First-principles data

We ran PBEsol on Co$_7$Ge$_4$Ni in C2/m, no. 12 and found that its E$_f$ is -0.2 eV/atom.
We ran r2SCAN on MoPt$_3$ in P6$_3$/mmc, no. 194 and found that its V/N is 15 Å³ per atom.
We ran HSE06+D3 on SO2 in P21 (at 1.5 GPa) and found that its length of lattice vector a is 3.880 angstrom, its length of lattice vector b is 4.261 angstrom, its cell length c is 6.205 angstrom, its calculated density is 2.123 g/cc, its average nearest-neighbor distance ⟨d$_{NN}$⟩ is 1.423 angstrom and its shortest bond length from O to its first coordination sphere is 1.423 angstrom. When SO2 (phase not stated) at ambient pressure is measured, the density is 1.9 g/cm³.
We ran r²SCAN+rVV10 on Sc2SeTe2 in R-3m (+2.4% biaxial strain in the (0001) plane) and found that its strain component in the direction normal to (0001) is -1.327 %.
When AlC$_2$Hf$_3$Ta$_2$ in P3m1, no. 156 is calculated with PET-OMat-S (machine-learned potential) (remark: doubtful: the cell is unstable against strain in DFT), the compression modulus is 147 GPa.
We ran PET-OMat-S (machine-learned potential) on Sc4RhCu2Ga in R-3m and found that its lowest zone-center optical phonon frequency (negative if imaginary) is 80.79 cm^-1.
We ran SevenNet-0 (machine-learned potential) on MgMn2SeTe2 in Immm (remark: not the ground state) and found that its lowest zone-center optical phonon frequency (negative if imaginary) is 62.86 cm^-1.
When FeLaO$_6$Ru$_2$ in R3, no. 146 is calculated with r2SCAN, the V/N is 12 Å³ per atom.
We ran PET-MAD-S 1.6 (machine-learned potential) on NbIr in P4/mmm and found that its V/N is 16 Å³ per atom. Experimentally, it has a volume of 15.67 Å³/atom (diffraction).
We ran PBEsol on C$_2$P$_{13}$ in R$\bar{3}$m, no. 166 and found that its calculated E$_g$ is 0.0 eV.
When BaPRb in F$\bar{4}$3m, no. 216 is calculated with HSE06, the absorption edge at α = 10 μm⁻¹ is 2.579 eV, the optical reflectance for 589 nm light is 22.32 %, the RI at 589 nm is 2.790, the 589 nm extinction coefficient is 0.068, the RI at 193 nm is 1.063 and the 193 nm extinction coefficient is 0.946.
We ran MACE-MPA-0 (machine-learned potential) on CN$_2$NbW$_2$ in Amm2, no. 38 (-1% uniaxial deformation along [100]) and found that its V/N is 10 Å³ per atom.
When BiC$_2$Y$_2$ in I4/mmm, no. 139 is calculated with MACE-MPA-0 (machine-learned potential), the E$_f$ is 0.3 eV/atom.
When Ca$_2$Nb$_2$Ni$_{11}$Pd in I4/mmm, no. 139 is calculated with SevenNet-0 (machine-learned potential), the lowest zone-center optical phonon frequency (negative if imaginary) is 77.07 cm^-1.
When CrRh$_3$ in Pm$\bar{3}$m, no. 221 (+2.4% uniaxial deformation along [111]) is calculated with r2SCAN, the magnetic moment is 0.4 μB/atom.
When Hg6S3SeTe2 in Cm is calculated with PET-MAD-S 1.6 (machine-learned potential), the V/N is 30 Å³ per atom.
When Fe$_5$Ga$_2$Pb in I4/mmm, no. 139 is calculated with PBEsol, the magnetic moment is 1.2 μB/atom.
We ran PBEsol on HgZn4S3Se2 in Imm2 and found that its average electron effective mass is 0.10 m_e.
We ran PET-MAD-S 1.6 (machine-learned potential) on PI5 in P4/nmm (remark: doubtful: it includes the strain energy of another functional's geometry) and found that its E$_f$ is -0.1 eV/atom.
We ran EAM (force field) on Co$_3$Mo$_2$ in R$\bar{3}$m, no. 166 and found that its compression modulus is 160 GPa.
When Al5As4Sb in R-3m is calculated with PET-OMAD-S (machine-learned potential) (remark: without LO-TO splitting), the highest phonon wavenumber at q = 0 (without LO–TO splitting) is 300 cm^-1.
We ran HSE06 on Sr2SnBr8 in C2/m and found that its calculated minimum vertical band gap is 2.017 eV, its hole effective mass (harmonic mean over directions) is 0.930 m_e and its median photon energy of the optical transitions is 8.267 eV.
When TeZr in P$\bar{6}$m2, no. 187 (-1.2% uniaxial deformation along [11$\bar{2}$0]) is calculated with HSE06, the calculated E$_g$ is 0.0 eV.
When Al$_3$Ru in P6$_3$/mmc, no. 194 (biaxially strained by -1% in the (11$\bar{2}$0) plane) is calculated with vdW-DF3-opt2, the calculated E$_g$ is 0.0 eV.
We ran r2SCAN on NiRhRu$_4$ in P3m1, no. 156 (external pressure of 2.5 GPa) and found that its volumetric strain is -0.803 %.
When CMoNTa in P3m1, no. 156 (ordering with P3m1 symmetry, 12% of pairs unlike) is calculated with r2SCAN, the density of states within about 0.4 eV of the Fermi energy is 0.302 states/eV per atom.
When Cd3HgS4 in Amm2 (+0.75% biaxial strain in the (010) plane) is calculated with PET-OMAD-S (machine-learned potential), the E$_{strained}$ − E$_{unstrained}$ is 0.699 meV/atom and the average in-plane stress (tensile positive) is 0.579 GPa.
We ran r2SCAN on Sr2FeMoO6 in I4/m and found that its calculated E$_g$ is 0.0 eV. Measurements on it find a band gap of 0 eV (tetragonal double perovskite, metallic, no gap).
We ran PBEsol on Fr₂KAlCl₆ in Fm3̄m and found that its total (electronic + ionic) dielectric constant is 8.
When Co$_6$Fe$_5$In in Immm, no. 71 (biaxially strained by +1.6% in the (001) plane) is calculated with r2SCAN, the V/N is 12 Å³ per atom.
When Au$_2$La$_3$ in R$\bar{3}$c, no. 167 is calculated with r2SCAN, the calculated density is 8.982 g/cc, the average nearest-neighbor distance ⟨d$_{NN}$⟩ is 2.972 angstrom, the length of lattice vector a is 8.391 angstrom, the cell length c is 14.75 angstrom and the shortest Au nearest-neighbor distance is 2.884 angstrom.
When HfMg$_4$Zr in Immm, no. 71 is calculated with LDA, the density of states within about 0.2 eV of the Fermi energy is 0.926 states/eV per atom.